Simulation summary

trigonal ordered In0.5Ga0.5N [P3m1, no. 156]; r2SCAN; volume 14 Å³/atom
Ru2CoPtSi8 [R3m]; MACE-MPA-0 (machine-learned potential) (remark: doubtful: it relaxed to a cell whose proportions differ from the given one's by over 8%); elastic constant C11 184.4 GPa; elastic constant C12 139.9 GPa; elastic constant C13 148.9 GPa; elastic constant C33 204.8 GPa; elastic constant C44 14.21 GPa
orthorhombic RuZr2NbN4 [Cmmm, no. 65]; PBEsol; density 8.172 g/cm³; mean distance to the nearest neighbour 2.213 Å; lattice constant a 6.223 Å; lattice constant b 8.892 Å; lattice constant c 3.176 Å; mean distance from the Ru site to its 6 nearest neighbours 2.233 Å
Pb2SSe, sheet, -2% uniaxial strain in its plane, at right angles to a shortest lattice vector; r2SCAN (remark: doubtful); ionization energy 4.5 eV
wurtzite gallium nitride [P6_3mc, no. 186]; PBEsol; calculated band gap 1.9 eV; vs observed: band gap = 3.44 eV (wurtzite, 300 K)
rutile vanadium dioxide [P4_2/mnm, no. 136], started as rutile; PBEsol; net moment 0.3 μB/atom
CaPbSn2O6 [Amm2]; PBE; mean electron mass 0.25 m_e
trigonal ordered In0.25Ga0.75Te0.5Se0.5 [P3m1, no. 156], -4.5% biaxial strain in the (0001) plane, other dimensions held; PBE+D3(BJ); mean distance to the nearest neighbour 2.543 Å; shortest distance from Ga to its first shell of neighbours 2.429 Å; longest distance from Ga to its first shell of neighbours 2.606 Å
hexagonal MnCa4S5 [P-6m2, no. 187]; SevenNet-l3i5 (machine-learned potential); energy of formation -1.7 eV/atom
FeCo2Si [Fm-3m]; LDA; mean Fermi velocity 2.116 10⁵ m/s; largest spin moment on one atom 2.478 μB; vs observed: ordered moment = 2.6 μB (L2_1 full Heusler, for Fe, 300 K, XMCD at L2)
wurtzite gallium arsenide [P6_3mc, no. 186], +1.5% uniaxial strain along [0001], other dimensions held; GFN1-xTB (tight binding); energy relative to the unstrained cell 1.955 meV/atom; uniaxial stress, positive in tension 1.710 GPa
cubic Ni (nickel) [Fm-3m, no. 225]; LAK; volume 11 Å³/atom; vs observed: volume = 10.94 Å³/atom (diffraction)
defect chalcopyrite zinc thiogallate [I-4, no. 82], +0.5% uniaxial strain along [100]; HSE06@PBE; calculated smallest direct gap 3.452 eV
hexagonal CaPt2Al9 [P6/mmm, no. 191]; RPBE; volume 19 Å³/atom
monoclinic ordered MoS0.75Te1.25 [Pm, no. 6]; PBE+D3(BJ); shortest distance from Te to its first shell of neighbours 2.695 Å; longest distance from Te to its first shell of neighbours 2.776 Å
trigonal InNO4 [P3_221, no. 154], -3% uniaxial strain along [11-20]; PBE; energy relative to the unstrained cell 4.096 meV/atom; uniaxial stress, positive in tension -3.987 GPa